DFT results

GaInO$_{3}$ (R-3), -1.6% isotropic strain within the (0001) plane | DFT-PBEsol | cell volume per atom: 11.0 Å3/atom; vs expt.: unstrained GaInO3 (P63/mmc): volume = 11.42 Å³/atom (diffraction)